Computed values

| Compound | Symmetry | System | Functional | Volume [Å³/atom] | experiment |
|---|---|---|---|---|---|
| BaTe3 | P-421m | - | r2SCAN meta-GGA | 36 | - |
| neodymium molybdenum oxide (NdMo2O7) | P42/mnm, no. 136 | - | r2SCAN meta-GGA | 13 | - |
| Fe3(PO4)(OH)6·6H2O | P1, no. 1 | - | r²SCAN+U+rVV10 | 8 | - |
| iron germanide (FeGe2) | Pmmm, no. 47 | - | r2SCAN meta-GGA | 15 | - |
| CuAl2O4 | C2/m | - | r²SCAN+U+rVV10 | 11 | CuAl2O4 (Fd-3m): volume = 9.40 Å³/atom (diffraction) |
| Sb4As2Te3 | P-3m1, no. 164 | - | r²SCAN+D4 | 30 | - |
| rubidium bismuth copper fluoride (Rb2BiCu3F11) | Cm, no. 8 | - | r²SCAN+U | 16 | - |
| lithium chromium vanadium oxide (Li2CrVO4) | P4122, no. 91 | - | r²SCAN+U | 9 | - |
| Mn-Ni-Ga compound Mn2Ni3Ga | P-3m1, no. 164 | - | r2SCAN meta-GGA | 12 | - |
| tin niobium selenide (SnNbSe4) | P312, no. 149 | - | r²SCAN+rVV10 | 26 | - |
| Zn2InAlS5 | P31m | - | optB86b-vdW | 20 | - |
| CuRuO5 | P2/m | - | r²SCAN+rVV10 | 11 | - |
| strontium niobium oxide (Sr2Nb2O5) | I4/mmm, no. 139 | - | r2SCAN meta-GGA | 14 | - |
| cobalt platinum gallium oxide (CoPtGa2O6) | Pnnm, no. 58 | - | r²SCAN+U | 11 | - |
| terbium hafnium tantalum nitride (TbHfTaN4) | Pbca, no. 61 | - | r2SCAN meta-GGA | 12 | - |
| tantalum telluride (Ta3Te) | C2/m, no. 12 | NM calculation | r2SCAN meta-GGA | 22 | - |
| strontium magnesium sulfide (Sr2Mg3S5) | Pmn21, no. 31 | - | r2SCAN meta-GGA | 25 | - |
| manganese sulfide (Mn3S4) | C2/m, no. 12 | - | r²SCAN+rVV10 | 20 | - |
| Ni2P2O7 | P-31m | - | r²SCAN+U | 12 | Ni2P2O7 (P21/c): volume = 10.42 Å³/atom (diffraction) |
| SrLaAl | P-4m2 | - | r2SCAN meta-GGA | 39 | - |
| thallium iron telluride (TlFeTe2) | C2/c, no. 15 | - | r²SCAN+rVV10 | 32 | - |
| FeWBr3Cl3 | Cc, no. 9 | - | r²SCAN+U+rVV10 | 27 | - |
| Co-Rh-Pd compound CoRhPd2 | P-6m2, no. 187 | - | r2SCAN meta-GGA | 14 | - |
| Sr3GeO4 | P21/m, no. 11 | - | r2SCAN meta-GGA | 17 | - |
| manganese cobalt germanide (Mn2CoGe2) | Pnma, no. 62 | - | r2SCAN meta-GGA | 14 | - |
| Zr3TaN4 | Pm-3m | - | r2SCAN meta-GGA | 12 | - |
| yttrium zinc selenide (Y2Zn2Se5) | P-4m2, no. 115 | - | r²SCAN+rVV10 | 24 | - |
| CsCaCl3F18 | P3, no. 143 | - | r2SCAN meta-GGA | 18 | - |
| Ni2Fe2O3(SeO3)2 | P321, no. 150 | - | r²SCAN+U+rVV10 | 12 | - |
| LaScC2 | C2/m | - | r²SCAN+rVV10 | 17 | - |
| TiGe3N5 | P21/m | - | r2SCAN meta-GGA | 13 | - |
| yttrium manganese telluride (Y2MnTe4) | R-3m, no. 166 | - | r²SCAN+rVV10 | 32 | - |